compound & space group & system & method & remark & result & expt. \\
\hline
zinc-blende GaAs (110) & - & 8.1 Å slab & PBEsol & - & ionization potential (IP) 4.9 eV & ionisation energy = 5.4 eV (single crystal, (110) face, cleaved surface, photoelectric yield spectra) \\
Li2NbBiO6 (11-20) & R-3, No. 148 & 7.8 Å slab & PBEsol & - & electron affinity 6.0 eV & - \\
Ge11Si & P3m1, No. 156 & neutral missing Ge atom (site 6 of 11), supercell of 48 atoms & PBE0 & doubtful: the step to a band edge, which was taken from another method's bands, may not hold here & calculated gap between the highest occupied and lowest unoccupied levels 0.000 eV & - \\
wurtzite GaP (11-20) & P6_3mc, No. 186 & 5.8 Å slab & HSE06@PBE & - & calculated direct gap E_g,dir 2.233 eV & GaP (P63mc): band gap = 2.19 eV (nanostructure, film, 10 K, photoluminescence excitation) \\
LaB5C & P4mm & - & PBEsol & - & electronic density of states near the Fermi level (within about 0.4 eV) 0.238 states/eV per atom & - \\
Cd7HgSe6Te2 & Amm2, No. 38 & neutral Te antisite on the Cd site (site 4 of 4), supercell of 32 atoms & HSEsol & - & calculated width of the largest electronic gap close to E_F 0.856 eV; calculated gap between the highest occupied and lowest unoccupied levels 0.856 eV & - \\
Rb2BrI & P4/mmm, No. 123 & - & PBEsol & - & atomic volume 45 A^3/atom & - \\
In3P2Sb & Imm2 & (010) surface, 6.5 Å film & PET-OMat-S (machine-learned potential) & - & surface energy per unit area 0.6 J/m² & - \\